First-principles data

K2CoF4 (I4/mmm) | r²SCAN+U | largest atom-resolved magnetic moment 2.56 Bohr magnetons | magnetisation μ_0M 0.28 T | energy change from FM to the most stable non-FM ordering 0.0 meV per magnetic atom
perovskite-type CdVO3 | r²SCAN | largest atom-resolved magnetic moment 0.84 Bohr magnetons | magnetisation μ_0M 0.22 T | magnitude of the spin polarisation P at the Fermi energy 100 % | energy change from FM to the most stable non-FM ordering 4 meV per magnetic atom
VIBr2 (C2/c) | r²SCAN+rVV10 | largest atom-resolved magnetic moment 1.85 Bohr magnetons | magnetisation μ_0M 0.19 T | magnitude of the spin polarisation P at the Fermi energy 100 % | energy change from FM to the most stable non-FM ordering 9 meV per magnetic atom
CdI2-type cobalt(II) bromide | r²SCAN+U+rVV10 | largest atom-resolved magnetic moment 2.66 Bohr magnetons | magnetisation μ_0M 0.00 T | energy change from FM to the most stable non-FM ordering -2 meV per magnetic atom; vs measured: ordered moment 2.8 μB (for Co, neutron diffraction)
FeTiSbO6 (R3) | r²SCAN+U | largest atom-resolved magnetic moment 3.93 Bohr magnetons | magnetisation μ_0M 0.00 T | energy change from FM to the most stable non-FM ordering -3 meV per magnetic atom
Fe3O2Br5 (Pmn21) | r²SCAN+U+rVV10 | largest atom-resolved magnetic moment 3.51 Bohr magnetons | magnetisation μ_0M 0.00 T | energy change from FM to the most stable non-FM ordering -249 meV per magnetic atom
MnPdF4 (Cmmm) | r²SCAN+U | largest atom-resolved magnetic moment 4.28 Bohr magnetons | magnetisation μ_0M 0.99 T
Ba2MnNbO6 (I4/mmm) | GGA-PBE | largest atom-resolved magnetic moment 3.09 Bohr magnetons | magnetisation μ_0M 0.00 T | energy change from FM to the most stable non-FM ordering -23.8 meV per magnetic atom
iron triantimonide (R-3c) | GGA-PBE | largest atom-resolved magnetic moment 1.06 Bohr magnetons | magnetisation μ_0M 0.13 T | magnitude of the spin polarisation P at the Fermi energy 20 % | energy change from FM to the most stable non-FM ordering 9 meV per magnetic atom
Li6Mn4As5 (C2) | r²SCAN | largest atom-resolved magnetic moment 4.08 Bohr magnetons | magnetisation μ_0M 0.39 T | magnitude of the spin polarisation P at the Fermi energy 100 % | energy change from FM to the most stable non-FM ordering -156.6 meV per magnetic atom
dimanganese phosphide (P-62m) | GGA-PBEsol | largest atom-resolved magnetic moment 2.28 Bohr magnetons | magnetisation μ_0M 0.29 T | magnitude of the spin polarisation P at the Fermi energy 20 % | energy change from FM to the most stable non-FM ordering -15 meV per magnetic atom; vs measured: ordered moment 1.68 μB (hexagonal, for Mn, 4.2 K, Mn II site)
NaBa2PuO6 (Fm-3m) | r²SCAN | largest atom-resolved magnetic moment 1.14 Bohr magnetons | magnetisation μ_0M 0.00 T | energy change from FM to the most stable non-FM ordering -1 meV per magnetic atom
LiNiSi2O6 (C2/c) | r²SCAN+U | largest atom-resolved magnetic moment 1.05 Bohr magnetons | magnetisation μ_0M 0.12 T | energy change from FM to the most stable non-FM ordering 3 meV per magnetic atom
K2Fe6O11 (P1) | r²SCAN+U | largest atom-resolved magnetic moment 3.87 Bohr magnetons | magnetisation μ_0M 0.00 T | energy change from FM to the most stable non-FM ordering -213 meV per magnetic atom
ThMnCuGe2 (I-4m2) | r²SCAN | largest atom-resolved magnetic moment 3.49 Bohr magnetons | magnitude of the spin polarisation P at the Fermi energy 32 %
Rb2Mn3Te4 (Ibam) | GGA-PBE | largest atom-resolved magnetic moment 4.05 Bohr magnetons | magnetisation μ_0M 0.00 T | energy change from FM to the most stable non-FM ordering -339 meV per magnetic atom